{"formula": "C28H14F2N4", "sg": "P-1", "xc": "r2SCAN+D3(BJ)", "formation energy [eV atom⁻¹]": 0.0}
{"formula": "MgPd2Ag", "sg": "F-43m", "xc": "MACE-MPA-0 (machine-learned potential)", "atomic volume [Å³ per atom]": 17}
{"formula": "MoSn3Se8", "sg": "P3m1", "xc": "LDA", "remark": "doubtful: the average over energy may be far from the value at the Fermi level itself, and can even change the other way", "average DOS within approximately ±0.4 eV of the Fermi level [states/eV per atom]": 0.328}
{"formula": "Pt8Ag", "sg": "I4/mmm", "xc": "SevenNet-0 (machine-learned potential)", "lowest zone-centre optic mode frequency (negative when imaginary) [1/cm]": -32.43}
{"formula": "Ca2Cu3Ga", "sg": "R-3m", "xc": "LDA", "calculated energy gap [eV]": 0.0}
{"formula": "CrVO4-type PVO4", "sg": "Cmcm", "case": "spins up-down-up-down", "xc": "HSE06", "largest local spin magnetic moment μ_spin [Bohr magnetons]": 1.867, "observed": "PVO4 (Cmcm): ordered moment = 0.8 μB (for V, 2 K, neutron powder diffraction)"}
{"formula": "In4Cd3", "sg": "R-3m", "xc": "PET-OMat-S (machine-learned potential)", "remark": "doubtful: it relaxed to a cell whose proportions differ from the given one's by over 8%", "atomic volume [Å³ per atom]": 26}
{"formula": "LaCuAg3Si2", "sg": "Amm2", "xc": "r²SCAN", "formation energy [eV atom⁻¹]": -0.3}
{"formula": "Bi3SbSe2Te4", "sg": "Pm", "case": "+2% biaxial strain in the (010) plane", "xc": "evGW0@r2SCAN", "calculated energy gap [eV]": 0.7}
{"formula": "WSn3Se8", "sg": "P3m1", "xc": "rev-vdW-DF2", "atomic volume [Å³ per atom]": 25}
{"formula": "TaCoSn", "sg": "P-62m", "xc": "PET-OMat-S (machine-learned potential)", "formation energy [eV atom⁻¹]": 0.0}
{"formula": "Sc4CAs2", "sg": "I4/mmm", "xc": "GGA-PBEsol", "atomic volume [Å³ per atom]": 18}
{"formula": "BaNbS3", "sg": "Pm-3m", "xc": "GGA-PBEsol", "atomic volume [Å³ per atom]": 22}
{"formula": "Li6TaBiO8", "sg": "Fmm2", "case": "-3% uniaxial strain along [010]", "xc": "LDA", "calculated energy gap [eV]": 2.3}
{"formula": "CF5NS2", "sg": "P-1", "case": "at 4.5 GPa", "xc": "PBEsol+D3", "atomic volume [Å³ per atom]": 11, "observed": "CF5NS2 (P-1) at ambient pressure: volume = 15.72 Å³/atom (diffraction)"}
{"formula": "WTi2IrO8", "sg": "Cmm2", "xc": "r²SCAN", "unit-cell parameter a [Å]": 6.622, "cell parameter along the b axis [Å]": 6.663, "lattice constant c [Å]": 5.888, "ρ_calc [g/cm3]": 7.666, "nearest-neighbor distance averaged over all atoms [Å]": 1.943, "min. Ti–1NN distance [Å]": 1.885}